DFT results

With r²SCAN, we obtain for WRu3In2 (P4/mmm) a volume of 15.9 A^3/atom.

With rev-vdW-DF2, we obtain for Zr2SSe2Te (No. 8) a volume of 26.6 A^3/atom.

With r²SCAN, we obtain for Y2ScAu3O6 (C2/m) a volume of 15.5 A^3/atom.

Calculations on HgIn4Sb4S (No. 160) with r²SCAN yield a volume of 33.6 A^3/atom.

Calculations on Ca2LaNbO6 (C2/m) with vdW-DF2 yield a volume of 15.3 A^3/atom.

With TPSS, we obtain for LiZnSn (F-43m) a volume of 19.0 A^3/atom.

Calculations on Cd2Zn2STeSe2 (No. 38) with HSE06 yield a volume of 26.5 A^3/atom.

Calculations on HfZrLi2 (No. 99) with rev-vdW-DF2 yield a volume of 21.5 A^3/atom.

Calculations on WNi2Al3 (No. 123) with r²SCAN yield a volume of 12.9 A^3/atom.

With PBEsol, we obtain for HZO (HfZrO4) (No. 115) (P = 10 GPa) a volume of 10.5 A^3/atom.

Calculations on InGaSSe (No. 160) ((0001)-plane biaxial strain: -1%) with vdW-DF3-opt1 yield a volume of 24.6 A^3/atom.

Calculations on Ba2Cu2STeSe (Cm) with r2SCAN+D3(BJ)-ATM yield a volume of 25.7 A^3/atom.

Calculations on BaYZnAg3 (Cc) with PET-OMat-S (machine-learned potential) yield a volume of 25.8 A^3/atom.

Calculations on HgZn4Se3Te2 (R3m) with Stillinger-Weber (force field) yield a volume of 25.8 A^3/atom.

Calculations on AuZrPO5 (No. 15) with SevenNet-l3i5 (machine-learned potential) yield a volume of 14.4 A^3/atom.

Calculations on yttrium niobate (YNbO4) (No. 216) with vdW-DF3-opt1 yield a volume of 32.0 A^3/atom. When YNbO4 (C2/c) is measured, the volume is 12.36 Å³/atom (diffraction).

With r²SCAN, we obtain for RbKSSe (No. 156) a volume of 34.9 A^3/atom.

With PET-OMAD-S (machine-learned potential), we obtain for Zr6WPt (No. 139) (P = 3 GPa) a volume of 19.5 A^3/atom.

With PET-MAD-S 1.6 (machine-learned potential), we obtain for BaHOAt (C2/m) a volume of 29.6 A^3/atom.

With GFN1-xTB (tight binding), we obtain for GaAl2PAs2 (No. 156) ((0001)-plane biaxial strain: -1.2%) a volume of 21.8 A^3/atom.

With r2SCAN+D3(BJ), we obtain for SiBiSe3 (No. 162) a volume of 27.5 A^3/atom.

Calculations on ZnAt2 (No. 164) with HSE06+D3 yield a volume of 35.6 A^3/atom.

Calculations on In4GaAs5 (I-4) with PBE0 yield a volume of 27.1 A^3/atom.

Calculations on orthorhombic platinum monogermanide with SevenNet-0 (machine-learned potential) yield a volume of 16.9 A^3/atom. As measured, it has a volume of 16.08 Å³/atom (diffraction).

Calculations on SnCo3Ge2 (No. 191) with r²SCAN yield a volume of 14.3 A^3/atom.

Calculations on MgAl (No. 123) with PBEsol yield a volume of 18.9 A^3/atom.

Calculations on K2N2Cl (No. 12) with PET-MAD-S 1.6 (machine-learned potential) yield a volume of 23.7 A^3/atom.

Calculations on RbLi2SbBr6 (No. 148) ((0001)-plane biaxial strain: +0.8%) with HSE06 yield a volume of 35.3 A^3/atom.

Calculations on Cs2HgClBr3 (No. 71) ((100)-plane biaxial strain: +1%) with LDA yield a volume of 35.9 A^3/atom.

Calculations on Be3Zn2SeTe4 (R3m) (-1.5% uniaxial strain along [11-20]) with SG4 yield a volume of 23.0 A^3/atom.

Calculations on LuCoIrGe2 (No. 119) ((001)-plane biaxial strain: -1.5%) with PBEsol yield a volume of 15.7 A^3/atom.

Calculations on Ga2Al2As3Sb (No. 5) ((001)-plane biaxial strain: -2%) with HSE06 yield a volume of 23.8 A^3/atom.